DFT results

Within DFT-r2SCAN, Hg4SSe3 (space group Pmm2) is found to have a unit-cell parameter a of 4.315 angstrom, a lattice parameter b of 8.650 angstrom and a lattice parameter c of 6.138 angstrom. The (110) surface plane of Ta3W4Mo (space group P4/mmm) (slab thickness = 4.5 Å) was studied in DFT-r2SCAN, where its surface energy equals 3.2 J m⁻². Within DFT-PBEsol, Föppl-structure dilithium peroxide is found to have an atomic volume of 8 A^3/atom. Experiment gives it a volume of 8.47 Å³/atom (diffraction). Within rVV10, Ge2SnF8 (space group C2/m) is found to have an atomic volume of 15 A^3/atom.